DFT results

BeAg2TiS4 [#121]; r2SCAN+rVV10; computed direct band gap 1.433 eV
Na2HfSO6 [#148]; BLYP; computed direct band gap 3.276 eV
SBr [#41], at 4 GPa; HISS+SOC; computed direct band gap 3.482 eV
ordered BaSe0.25Te0.75 [#47], -2.4% biaxial strain in the (001) plane; HSE06; computed direct band gap 2.231 eV
Ga2AlNP2 [#44], at 2 GPa; AM05; computed direct band gap 0.406 eV
InAlS3 [R3m], +2.25% biaxial strain in the (0001) plane; M08-SO; computed direct band gap 4.937 eV
Ag3TiF7 [#160]; HSE06; computed direct band gap 3.472 eV
TiAs2S6 [#146], -0.75% biaxial strain in the (0001) plane; r2SCANh+SOC; computed direct band gap 2.181 eV
NaLuBi2O6 [#146]; HSE06; computed direct band gap 1.969 eV; harmonic mean of the directional hole effective masses 1.201 m₀
Na4InI5 [#71], on the lattice of Na4AgI5; r2SCAN; computed direct band gap 2.424 eV
half-Heusler YPtSb, -2.25% uniaxial strain along [111], other dimensions held; PBEsol; computed direct band gap 0.422 eV [measured: unstrained YPtSb (F-43m): band gap 0.16 eV (high-temperature resistivity)]
RbLiGa2S4 [#82]; LDA; computed direct band gap 2.266 eV
CsKNa2Se2 [#99], on the lattice of CsKNa2S2; HSE06; computed direct band gap 3.308 eV
PbSnSSe [#160]; HSE06; computed direct band gap 0.415 eV
TiSi3C4 [#38], -2% biaxial strain in the (001) plane; HSE06; computed direct band gap 2.509 eV
Pb2Hg2Se3Te [P3m1]; r2SCAN; computed direct band gap 0.625 eV
LiLaS2 [#160]; r2SCANh; computed direct band gap 3.424 eV
In2Al2PSb3 [#156]; HSE06; computed direct band gap 0.245 eV
Cs4Ca2Te3S [Cm], +4.5% shear strain between [001] and [010]; r2SCAN; computed direct band gap 2.977 eV
anatase-type ZrO2 [#141], +1.2% biaxial strain in the (110) plane; HSE06; computed direct band gap 5.756 eV [measured: unstrained ZrO2 (monoclinic, P21/c): smallest direct gap 5.3 eV (electron energy loss spectroscopy)]
KLiTe [#187]; DSH; computed direct band gap 3.705 eV
AlPS3Se [#1], +1.6% biaxial strain in the (001) plane, other dimensions held; HSE06; computed direct band gap 3.260 eV
Sr2V2O7 [#12]; HSE06; computed direct band gap 5.083 eV [measured: Sr2V2O7 (P-1): band gap 2.97 eV (powder, UV-visible absorption edge)]
Ca4LaB3O10 [#8], at 7.5 GPa; r2SCAN; computed direct band gap 5.279 eV